{"compound": "Cl3 K2 Na1", "space_group": "#139", "system": "(001) biaxial strain, ε = -3%", "method": "PBE+D3(BJ)", "directional harmonic mean hole mass ⟨1/mh*⟩⁻¹ [m0]": 1.725, "E_strained − E_unstrained [meV atom⁻¹]": 10.37, "direction-averaged in-plane stress σip (positive for tension) [GPa]": -1.992}
{"compound": "Mg2 S1 Te1", "space_group": "#156", "system": "(11-20) biaxial strain, ε = -1.2%", "method": "PET-OMAD-S (machine-learned potential)", "V/N [Å³/atom]": 27.2}
{"compound": "Sn2SSe", "system": "sheet, +3.2% uniaxial strain in its plane, at right angles to a shortest lattice vector", "method": "PBEsol", "ionization potential [eV]": 4.54}
{"compound": "Ba3 O9 Sn2 Zr1", "space_group": "#164", "method": "PBEsol", "electron band mass [m0]": 0.33}
{"compound": "4H-germanium carbide", "method": "GFN1-xTB (tight binding)", "directional harmonic mean hole mass ⟨1/mh*⟩⁻¹ [m0]": 0.569}
{"compound": "Cd3 S1 Se1 Te1", "space_group": "#156", "method": "SevenNet-0 (machine-learned potential)", "remark": "without LO-TO splitting", "highest-frequency Γ mode without LO–TO splitting [cm⁻¹]": 239}
{"compound": "Li2CO3 (lithium carbonate)", "space_group": "#12", "lab value": "Li2CO3 (C2/c): volume 9.74 Å³/atom (diffraction)", "method": "r2SCAN", "V/N [Å³/atom]": 8.9}
{"compound": "Ga4 S1 Se1 Te2", "space_group": "#156", "method": "r2SCAN+D3(BJ)", "remark": "doubtful: it includes the strain energy of another functional's geometry", "formation energy from the elements [eV/atom]": -0.54}